DFT results

1. orthorhombic Ba2OI2 (Ibam): GGA-PBE mean atomic volume 37.4 Å^3/atom
2. CaCu5-type YCu5: r²SCAN mean atomic volume 14.5 Å^3/atom [experimental value: volume = 14.81 Å³/atom (diffraction)]
3. orthorhombic Na2TaNbO6 (Amm2): MACE-MPA-0 (machine-learned potential) mean atomic volume 12.9 Å^3/atom
4. hexagonal Ti3Co3Ge2Si (P-6), +0.75% biaxial strain in the (10-10) plane: MACE-MPA-0 (machine-learned potential) mean atomic volume 13.6 Å^3/atom
5. monoclinic RbYCdN2 (Pm): GGA-PBEsol mean atomic volume 23.8 Å^3/atom
6. orthorhombic SnSiGe2 (Pmm2): MACE-MPA-0 (machine-learned potential) mean atomic volume 25.2 Å^3/atom
7. rhombohedral TiRuO3 (R3c): PET-MAD-S 1.6 (machine-learned potential) (remark: doubtful: it relaxed to a cell whose proportions differ from the given one's by over 8%) mean atomic volume 10.3 Å^3/atom
8. orthorhombic LiCr3O8 (Pnnm), +1% uniaxial strain along [001]: PET-OMat-S (machine-learned potential) (remark: not the ground state) mean atomic volume 12.5 Å^3/atom
9. tetragonal zirconium(IV) selenide (ZrSe2) (I-42d): GGA-PBE mean atomic volume 35.6 Å^3/atom
10. beta-trisilicon tetranitride, -1% uniaxial strain along [1-100]: GFN1-xTB (tight binding) mean atomic volume 11.3 Å^3/atom [experimental value: unstrained Si3N4 (P63/m): volume = 10.39 Å³/atom (150 K, diffraction)]
11. monoclinic MoPdGe2 (P2_1): GGA-PBE mean atomic volume 16.0 Å^3/atom
12. monoclinic BiSbS3 (C2): GGA-PBEsol mean atomic volume 24.3 Å^3/atom